First-principles data

Crystal, Space group, System, Theory, Result, expt.
ordered GaTe0.5Se0.5, "Ima2, #46", -1.5% equibiaxial strain in (001), hybrid DFT (HSE06), unit cell dimension a 6.369 Å; b lattice parameter 7.875 Å; c 8.248 Å; mass density 5.556 g/cm³; average nearest-neighbor distance 2.667 Å; shortest Se–neighbor distance in the first coordination shell 2.423 Å, -
Ru3Co3Ni, I4mm, -4.5% biaxial strain in the (001) plane, DFT (PBEsol), unit cell dimension a 2.462 Å; c 25.81 Å; mass density 11.44 g/cm³; average nearest-neighbor distance 2.458 Å; shortest Ru–neighbor distance in the first coordination shell 2.462 Å; maximum first-shell bond length around ruthenium 2.668 Å, -
A15 Nb3Ir, -, uniaxially strained by +0.5% along [111], DFT (r2SCAN), unit cell dimension a 5.150 Å; mass density 11.45 g/cm³; average nearest-neighbor distance 2.649 Å; shortest Ir–neighbor distance in the first coordination shell 2.873 Å; maximum first-shell bond length around iridium 2.885 Å; avg. transverse strain ε_T -0.167 %, "unstrained Nb3Ir (A15, Pm-3n): a = 5.14 Å; unstrained Nb3Ir (Pm-3n): density = 11.52 g/cm³"
CAsF5N2OS2, "P2_1/c, #14", -, HSE06+D3, unit cell dimension a 8.013 Å; b lattice parameter 10.24 Å; c 9.797 Å; mass density 2.719 g/cm³; average nearest-neighbor distance 1.582 Å; β (conventional cell) 118.2 deg, "a = 7.976, b = 10.408, c = 9.705 Å (crystal structure determination, on the paper's own axes)"
LaLu2TaO7, "Cmcm, #63", -, DFT (r2SCAN), unit cell dimension a 7.480 Å; b lattice parameter 10.47 Å; c 7.533 Å; mass density 8.805 g/cm³; average nearest-neighbor distance 2.086 Å; shortest Ta–neighbor distance in the first coordination shell 1.982 Å, -
W18O49, "P2/m, #10", +1.5% equibiaxial strain in (001), DFT (r2SCAN), unit cell dimension a 14.26 Å; b lattice parameter 3.843 Å; c 17.57 Å; mass density 7.556 g/cm³; average nearest-neighbor distance 1.895 Å; shortest W–neighbor distance in the first coordination shell 1.780 Å, "W18O49 (P2/m): a = 18.329, b = 3.784, c = 14.037 Å (polycrystal, powder X-ray diffraction, on the paper's own axes); W18O49 (γ-tungsten oxide (WO2.72), monoclinic, P2/m): density = 7.78 g/cm³ (X-ray)"
Pb4CdS2Te3, "Cm, #8", at p = 1 GPa, DFT (r2SCAN), unit cell dimension a 14.82 Å; b lattice parameter 4.317 Å; c 10.55 Å; mass density 7.693 g/cm³; average nearest-neighbor distance 2.898 Å; shortest Te–neighbor distance in the first coordination shell 2.892 Å, -
SnTe2, "P6_3mc, #186", uniaxially strained by -1.5% along [0001], r2SCAN+D3(BJ), unit cell dimension a 4.167 Å; c 12.54 Å; mass density 6.582 g/cm³; average nearest-neighbor distance 2.968 Å; shortest Sn–neighbor distance in the first coordination shell 2.963 Å; maximum first-shell bond length around tin 2.978 Å, -
ordered InP0.5Sb0.5, "P-4m2, #115", at p = 6 GPa, DFT (r2SCAN), unit cell dimension a 5.369 Å; c 3.107 Å; mass density 7.088 g/cm³; average nearest-neighbor distance 2.766 Å; shortest In–neighbor distance in the first coordination shell 2.711 Å; maximum first-shell bond length around indium 3.306 Å, -
Sn4Ta4TeSe3, "I4mm, #107", -2% equibiaxial strain in (001), r2SCAN+D3(BJ), unit cell dimension a 5.238 Å; c 19.51 Å; mass density 9.697 g/cm³; average nearest-neighbor distance 2.794 Å; shortest Ta–neighbor distance in the first coordination shell 2.728 Å; maximum first-shell bond length around tantalum 3.149 Å, -
TiMoS2Te2, "P-6m2, #187", +2.25% equibiaxial strain in (0001), rev-vdW-DF2, unit cell dimension a 3.513 Å; c 12.52 Å; mass density 5.747 g/cm³; average nearest-neighbor distance 2.611 Å; shortest Ti–neighbor distance in the first coordination shell 2.495 Å; maximum first-shell bond length around titanium 2.495 Å, -
MoFe2Pt3, P4/mmm, -, DFT (PBEsol), unit cell dimension a 2.702 Å; c 11.44 Å; mass density 15.77 g/cm³; average nearest-neighbor distance 2.671 Å; shortest Fe–neighbor distance in the first coordination shell 2.651 Å; maximum first-shell bond length around iron 2.702 Å, -
InBr, "Cmcm, #63", -4.5% equibiaxial strain in (010), DFT (PBEsol), unit cell dimension a 4.266 Å; b lattice parameter 12.56 Å; c 4.278 Å; mass density 5.643 g/cm³; average nearest-neighbor distance 3.056 Å; shortest Br–neighbor distance in the first coordination shell 3.056 Å, "InBr (Cmcm): a = 4.46, b = 12.39, c = 4.73 Å (diffraction, on the paper's own axes); unstrained InBr (orthorhombic, Cmcm): density = 4.96 g/cm³"
Ta5Mn, "Cmmm, #65", -3% equibiaxial strain in (001), DFT (r2SCAN), unit cell dimension a 4.481 Å; b lattice parameter 13.20 Å; c 3.320 Å; mass density 16.23 g/cm³; average nearest-neighbor distance 2.710 Å; shortest Ta–neighbor distance in the first coordination shell 2.637 Å, -
ZrTaSTe3, P3m1, -, r2SCAN+D3(BJ), unit cell dimension a 3.733 Å; c 13.23 Å; mass density 7.144 g/cm³; average nearest-neighbor distance 2.740 Å, -
Be2SnPbAs4, I-4, at 2 GPa, hybrid DFT (HSE06), unit cell dimension a 5.582 Å; c 11.25 Å; mass density 6.099 g/cm³; average nearest-neighbor distance 2.340 Å; shortest Be–neighbor distance in the first coordination shell 2.241 Å; maximum first-shell bond length around beryllium 2.252 Å, -